Task: estimate the HSE06 hybrid DFT result for trigonal CsKPdC2 in No. 156 (remark: doubtful).
Answer: hole mass (harmonic mean over directions) 0.701 m_e

Task: estimate the r2SCAN meta-GGA result for Mg6ZrO8 in Fm-3m.
Answer: mean electron mass 0.38 electron masses

Q: What does DFT-LDA give for Mn3FeNi2Al6 in Cmmm (remark: doubtful: it includes the strain energy of another functional's geometry)?
A: The energy of mixing from MnFeAl2 and MnNiAl2 in the P4/mmm structure is -5.214 meV/atom.

Q: What does r2SCAN meta-GGA give for beta-NbNO (biaxially strained by +0.5% in the (010) plane)?
A: The volume is 10.8 Å³ per atom.
In the lab, unstrained NbNO (P21/c) shows a volume of 10.65 Å³/atom (diffraction).

Task: estimate the HSE06 hybrid DFT result for SrRuCoAs2 in I-4m2.
Answer: energy of formation -0.62 eV per atom

Q: What does HSE06 hybrid DFT give for tetragonal ordered K1.5Na0.5S in No. 115?
A: The calculated smallest direct gap is 3.328 eV.

Q: What does HSE06 hybrid DFT give for cubic Ba2AuAs in No. 225?
A: The volume is 31.9 Å³ per atom.

Task: estimate the LAK result for tetragonal TiAlC in No. 129.
Answer: density of states within about 0.2 eV of the Fermi level 0.445 states/eV per atom

Q: What does HSE06+BSE give for orthorhombic LiAgTe in No. 67?
A: The refractive index at 589 nm with excitons is 2.897.

Q: What does GGA-PBEsol give for trigonal Zn2Al7 in No. 162 (remark: without LO-TO splitting)?
A: The top optical phonon is 297 cm⁻¹.

Q: What does r2SCAN meta-GGA give for tetragonal K5AuO2Te in No. 123?
A: The energy of formation is -1.23 eV per atom.

Q: What does HSE06 hybrid DFT give for MgZnRh2N2 in P4/mmm?
A: The calculated band gap is 0.00 eV.